First-principles data

| formula | space group | case | theory | remark | result | expt. |
|---|---|---|---|---|---|---|
| Sn₃PbO₄ | - | two-dimensional structure, +1.6% uniaxial strain in its plane, at right angles to a shortest lattice vector, other dimensions held | PET-MAD-S 1.6 (machine-learned potential) | without LO-TO splitting | highest zone-center phonon 534 cm⁻¹ | - |
| Cs₂CaSnBr₆ | P4/mmm, No. 123 | at 1 GPa | DFT (PBE) | - | change in volume -4.529 % | - |
| BaMn2Sb2 | I4/mmm | +2.4% uniaxial strain along [110] | r2SCAN meta-GGA | not the ground state | magnetic moment 1.65 μB per atom | - |
| G-phase Ti₆Ni₁₆Ge₇ | - | +3.6% biaxial strain in the (110) plane | DFT (PBEsol) | - | density of states within about 0.4 eV of the Fermi level 0.743 states/eV per atom; energy relative to the unstrained cell 29.65 meV/atom; mean in-plane stress, positive in tension 9.898 GPa | - |
| V₄AlC₃ | P6₃/mmc, No. 194 | on the lattice of Nb4AlC3 | DFT (PBE) | - | density of states within about 0.4 eV of the Fermi level 0.772 states/eV per atom | - |
| Ti₃Cu₂Al₂ | I4mm, No. 107 | -4.5% biaxial strain in the (001) plane | r2SCAN meta-GGA | - | strain normal to the (001) plane 5.519 % | - |
| In3Ga3As5Sb | Pm | - | DFT (PBE) | doubtful | elastic Debye temperature 243.5 K | - |
| Sr2CaTi3O9 | P4/mmm | at 1.5 GPa | AM05 | - | electron effective mass 0.52 electron masses | - |
| LiIrGa2 | Fm-3m | +3% biaxial strain in the (001) plane, other dimensions held | r2SCAN meta-GGA | - | mean distance to the nearest neighbour 2.664 Å; shortest distance from Ga to its first shell of neighbours 2.664 Å; longest distance from Ga to its first shell of neighbours 2.664 Å | - |
| NbLi | Pm-3m, No. 221 | - | PET-OMat-S (machine-learned potential) | - | volume 15.3 Å³ per atom | - |
| C | R-3m, No. 166 | -3% biaxial strain in the (0001) plane | rev-vdW-DF2 | - | lattice constant a 2.391 Å; lattice constant c 20.38 Å; density 2.371 g/cm³; mean distance to the nearest neighbour 1.381 Å; shortest distance from C to its first shell of neighbours 1.381 Å; longest distance from C to its first shell of neighbours 1.381 Å | unstrained C (pyrolytic carbon): density = 2.2 g/cm³ (pyrolytic carbon, high-temperature CVD) |
| Fe | Fm-3m, No. 225 | - | MACE-MPA-0 (machine-learned potential) | - | longitudinal speed of sound in a polycrystal 4.272 km/s; transverse speed of sound in a polycrystal 2.897 km/s; elastic Debye temperature 432.5 K | Fe (Im-3m): longitudinal speed of sound = 5957 m/s (293 K, soft iron), transverse speed of sound = 3200 m/s, Debye temperature = 477 K (0 K, from elastic constants) |
| orthorhombic SiSe2 | Ibam | -0.75% biaxial strain in the (001) plane | r2SCAN+D3(BJ) | without LO-TO splitting | highest zone-center phonon 508 cm⁻¹ | unstrained SiSe2 (bulk chain structure of edge-sharing tetrahedra, Ibam): highest zone-centre phonon = 515 cm⁻¹ (Raman) |
| hexagonal Na₃Bi | P6₃/mmc, No. 194 | - | r2SCAN meta-GGA | - | volume 29.3 Å³ per atom | - |
| 1T-SnSe2 | P-3m1 | - | rev-vdW-DF2 | - | computed band gap 0.19 eV | band gap = 1.03 eV |
| Hf₄AgZnAl₆ | C2/m, No. 12 | - | MACE-MPA-0 (machine-learned potential) | - | volume 17.4 Å³ per atom | - |